Calculated properties

compound  symmetry  system  functional  volume [Å³/atom]  experiment
RbCuO  I4/mmm, No. 139  -  r²SCAN  21.8  volume 22.04 Å³/atom (diffraction)
Y4C2SbAs  P-6m2, No. 187  -  GGA-PBEsol  20.6  -
Ti4NbCo5  P4/mmm, No. 123  under 3 GPa  SevenNet-0 (machine-learned potential)  13.2  -
Al3PAsSb  P3m1  -  PET-MAD-S 1.6 (machine-learned potential)  24.2  -
pyrochlore Lu2Ti2O7  -  -0.5% [001] uniaxial strain  r²SCAN  11.3  -
ZrGa2Al3  P-4m2, No. 115  -  GGA-PBEsol  17.7  -
Al3N2As  Cm, No. 8  -  r²SCAN  13.9  -
GeS2  Fdd2, No. 43  +1.6% [010] uniaxial strain  r²SCAN  28.3  unstrained GeS2 (Fdd2): volume 24.82 Å³/atom (diffraction)